First-principles data

| compound | space group | system | functional | remark | result | expt. |
|---|---|---|---|---|---|---|
| Hf2Ba3O7 | I4/mmm | - | r2SCAN | - | position of the hole polaron level relative to the valence band edge 1.46 eV; self-trapping energy EST of a hole 0.48 eV | - |
| BeDyCsTe3 | Cmcm | (010) surface | r2SCAN | 4f levels left out | IP 2.45 eV | - |
| OsNiSb6 | C2/m | (110) surface, spin polarisation off | PBEsol | - | surface energy per unit area 1.01 J m⁻² | - |
| BaAu2Bi2 | P21/m | - | r²SCAN+rVV10 | - | V/N 28.3 Å³/atom | - |
| ZnLa2Si | P21/m | - | r2SCAN | - | modulus of rigidity 29 GPa; Young's modulus E 74 GPa | - |
| LiRh2Bi | Fm-3m | (221) surface | r2SCAN | - | surface energy per unit area 1.09 J m⁻² | - |
| Al7CoGd8O24 | P-1 | - | HSE06 | - | ρ 7.58 g/cm3; decomposition energy (negative if stable) 2 meV/atom | - |
| InZn5La2 | Cmcm | - | r2SCAN | - | formation enthalpy -0.44 eV per atom | - |
| NbAs | I41md | - | r²SCAN+rVV10 | - | formation enthalpy -0.82 eV per atom | - |
| Sn3Ni | P63/m | - | r²SCAN+rVV10 | - | modulus of rigidity 37 GPa; Young's modulus E 95 GPa | - |
| ZnAgBa | P-6m2 | - | r2SCAN | - | V/N 29.0 Å³/atom | - |
| MnMgO3 ilmenite | - | ion: H, by: interstitial, directions: 3 | a learned potential (on structures that it relaxed and DFT didn't) | - | MLFF-predicted migration energy Em for 3D diffusion of H_i 0.849 eV | - |
| SrTcO3 | Pnma | neutral O vacancy | r2SCAN | - | total magnetic moment difference (cell with one vacancy minus perfect cell) 0.00 μ_B | - |
| Zr2Co21B6 | Fm-3m | - | r2SCAN | - | formation enthalpy -0.20 eV per atom | - |
| Ga3Cu2Hf3 | Cmcm | - | r2SCAN | - | theoretical band-gap energy 0.00 eV | - |
| Cu2AgPTe4 | I-42m | (110) surface | r²SCAN+rVV10 | perhaps lowered by a distortion | surface energy per unit area 0.48 J m⁻² | - |
| ThMn4Al8 | I4/mmm | - | r2SCAN | - | modulus of rigidity 75 GPa; Young's modulus E 177 GPa | - |
| Fe14ZnGe | Cmmm | - | r2SCAN | - | magnetization M 2.28 Bohr magnetons per atom | - |
| MgTe | F-43m | Li on Mg's site | the study of a defect (r²SCAN+rVV10, against HSE06's band edges, with one trapped carrier's self-interaction removed) | - | impurity formation energy for a Fermi level at the center of the band gap 0.14 eV | - |
| V9Te8 | P1 | - | r2SCAN | - | V/N 23.1 Å³/atom | - |
| KBi(CO3)2 | C2/c | - | HSE06 | - | theoretical direct band gap 5.96 eV; theoretical Eg^SOC 4.81 eV; ρ 4.27 g/cm3; decomposition energy (negative if stable) -17 meV/atom | - |
| BaMg4Ge3 | P4/mmm | - | r2SCAN | - | formation enthalpy -0.49 eV per atom | - |
| vaterite-type GdBO3 | C2/c | - | r2SCAN | the magnetic order is undecided | largest atom-resolved magnetic moment 6.87 μ_B; net magnetization 0.00 T; lowest energy among non-FM spin configurations, referenced to FM -2 meV per magnetic atom | saturation moment per atom 1.32 μB (powder, 2 K, magnetisation saturated in 9 T) |
| fcc Pr | Fm-3m | (111) surface | r2SCAN | - | surface energy per unit area 0.83 J m⁻² | - |